Calculations on the (11-20) surface of KCaCO3F (space group P-6m2) (5.1 Å thick film) with PBEsol yield an ionization potential of 5.71 eV.
Calculations on the (11-20) surface of ordered AlP0.5As0.5 (space group R3m) (4.0 Å thick film) with HSE03 yield an ionization potential of 6.21 eV.
Calculations on a free-standing 2D crystal of Sn3TeSSe4 with SCAN (remark: doubtful) yield an ionization potential of 5.51 eV.
With PBE, we obtain for the (11-20) surface of ordered Ga0.8Al0.2Sb (space group R3m) (6.6 Å thick film) an ionization potential of 4.65 eV.
Calculations on a sheet of Bi2Sb2SeS2Te3 with PBE yield an ionization potential of 5.38 eV.
Calculations on a free-standing 2D crystal of ordered Sn0.5Ge0.5Se2 (space group P2/m) (N = 2 layers) with r²SCAN+D3(BJ) yield an ionization potential of 6.05 eV.
With PBEsol, we obtain for the (110) surface of cadmium(II) telluride (9.2 Å thick film) an ionization potential of 5.28 eV. Experimentally, it has an ionisation energy of 5.78 eV ((110) face).
With PBEsol, we obtain for the (11-20) surface of GaAlPSb (space group R3m) (4.2 Å film) an ionization potential of 5.42 eV.
Calculations on the (010) surface of Sb4Se3Te3 (space group C2/m) (8.3 Å film) with LDA yield an ionization potential of 5.07 eV.
With PBEsol, we obtain for the (11-20) surface of ferroelectric LiTaO3 (space group R3c) (5.1 Å film) an ionization potential of 6.35 eV.
With PBEsol, we obtain for the (100) surface of theta-aluminum(III) oxide (5.7 Å thick film) an ionization potential of 7.03 eV.
Calculations on a free-standing 2D crystal of SnGeS2Se2 with PBEsol (remark: doubtful) yield an ionization potential of 6.10 eV.